Simulation summary

Within DFT (r2SCAN), cubic potassium hexabromostannate (Fm-3m) ((001) in-plane biaxial strain of -0.8%) is found to have an average volume per atom of 33.2 Å³ per atom.
Within DFT (LDA), the strontium titanium niobium oxide Sr$_{2}$TiNbO$_{6}$ (P4/mmm) is found to have an average volume per atom of 12.1 Å³ per atom.
Within DFT (PBEsol), CoIrTi$_{2}$CuAl$_{5}$ (Pm) is found to have an average volume per atom of 13.8 Å³ per atom.
AuVOSe (Pmm2) was studied in DFT (PBEsol), where its average volume per atom equals 16.3 Å³ per atom.
GeScSbSe$_{4}$ (I-4m2) was studied in DFT (PBEsol), where its average volume per atom equals 24.1 Å³ per atom.
the cesium copper fluoride Cs$_{3}$CuF$_{5}$ (P4/mbm) (uniaxial strain ∥ [110]: +1.5%) was studied in DFT (r2SCAN), where its average volume per atom equals 22.6 Å³ per atom.
Within PET-OMat-S (machine-learned potential), the hafnium titanium niobium nitride HfTi$_{2}$NbN$_{4}$ (P2/m) is found to have an average volume per atom of 10.5 Å³ per atom.
the tantalum niobium carbide TaNbC$_{2}$ (P-3m1) was studied in revTPSS, where its average volume per atom equals 11.7 Å³ per atom.
Within rev-vdW-DF2, PbO (P63mc) is found to have an average volume per atom of 21.6 Å³ per atom. Measurements on PbO (P4/nmm) find a volume of 19.68 Å³/atom (77 K, diffraction).
Within PET-OMAD-S (machine-learned potential), the scandium gallium carbide Sc$_{3}$GaC (Pm-3m) is found to have an average volume per atom of 17.4 Å³ per atom.
FeCo7 (P-6m2) (-0.8% biaxial strain in the (0001) plane) was studied in MEAM (force field), where its average volume per atom equals 11.1 Å³ per atom.
GeSiO$_{4}$ (Cmmm) ((001) in-plane biaxial strain of +1.6%) was studied in PET-OMAD-S (machine-learned potential), where its average volume per atom equals 8.8 Å³ per atom.
lead bromide (PbBr$_{2}$) (P4$_{2}$/mnm) was studied in PET-OMAD-S (machine-learned potential), where its average volume per atom equals 37.5 Å³ per atom. In the lab, PbBr2 (Pnma) shows a volume of 30.32 Å³/atom (diffraction).
Within vdW-DF2, Zr$_{4}$C$_{3}$N (R-3m) is found to have an average volume per atom of 13.7 Å³ per atom.
Ag1 As2 Cu1 S2 (Pmn21) (biaxial ε∥ = -3%, (010) plane) was studied in DFT (PBE), where its average volume per atom equals 21.2 Å³ per atom.
Within DFT (PBE), Pb2HfTiS6 (Pmm2) is found to have an average volume per atom of 25.9 Å³ per atom.
Within DFT (PBE), cupric oxide (CuO) (P4$_{2}$/mmc) (uniaxial strain ∥ [001]: -1.2%) is found to have an average volume per atom of 11.2 Å³ per atom. Experiment gives unstrained CuO (C2/c) a volume of 10.13 Å³/atom (diffraction).
Within SevenNet-0 (machine-learned potential), the lanthanum bismuth aluminum oxide LaBiAl$_{2}$O$_{6}$ (P-3m1) is found to have an average volume per atom of 13.4 Å³ per atom.
Within PBE+D3, ordered GaTe0.25Se0.25S0.5 (#156) is found to have an average volume per atom of 24.8 Å³ per atom.
GeTe (P63/mmc) was studied in optB88-vdW, where its average volume per atom equals 28.2 Å³ per atom. When GeTe (Fm-3m) is measured, the volume is 26.81 Å³/atom (diffraction).
Within MACE-MPA-0 (machine-learned potential), Heusler Ni2FeSi (Fm-3m) is found to have an average volume per atom of 11.4 Å³ per atom.
L12 MnPt$_{3}$ (Pm-3m) (↑↓↑↓ spin stacking of (110) planes) was studied in DFT (PBEsol), where its average volume per atom equals 14.5 Å³ per atom. As measured, MnPt3 (Pm-3m) has a volume of 14.80 Å³/atom (diffraction).
cubic NbWCaKO6 (F-43m, cubic) (at p = 7.5 GPa) was studied in DFT (r2SCAN), where its average volume per atom equals 12.1 Å³ per atom.
Within GFN1-xTB (tight binding), the indium gallium nitride InGa$_{2}$N$_{3}$ (C222) is found to have an average volume per atom of 14.1 Å³ per atom.
Within DFT (PBEsol), CaH12O6Br2 (P321) is found to have an average volume per atom of 10.4 Å³ per atom. Experiment gives CaH12O6Br2 (P321) a volume of 11.04 Å³/atom (diffraction).
MnFePtCo$_{5}$ intermetallic (Pmmm) was studied in DFT (PBEsol), where its average volume per atom equals 11.3 Å³ per atom.
Within PET-OMAD-S (machine-learned potential), matlockite (PbFCl) (P4/nmm) (-1.5% uniaxial strain along [001]) is found to have an average volume per atom of 19.8 Å³ per atom. Experimentally, unstrained PbFCl (P4/nmm) has a volume of 20.31 Å³/atom (diffraction).
Within SevenNet-0 (machine-learned potential), HfZr$_{2}$CN$_{2}$ (Imm2) is found to have an average volume per atom of 12.4 Å³ per atom.
Within MACE-MPA-0 (machine-learned potential), Hf$_{2}$GeSiO$_{8}$ (I-4) is found to have an average volume per atom of 10.3 Å³ per atom.
TiNbGe$_{2}$Si$_{2}$ (C2) (uniaxial strain ∥ [100]: -1%) was studied in DFT (PBEsol), where its average volume per atom equals 14.8 Å³ per atom.
Ga4AlP2As3 (I-4m2) was studied in GFN1-xTB (tight binding), where its average volume per atom equals 22.9 Å³ per atom.
the gold silver chloride AuAg$_{2}$Cl$_{3}$ (Cmcm) was studied in DFT (PBEsol), where its average volume per atom equals 21.1 Å³ per atom.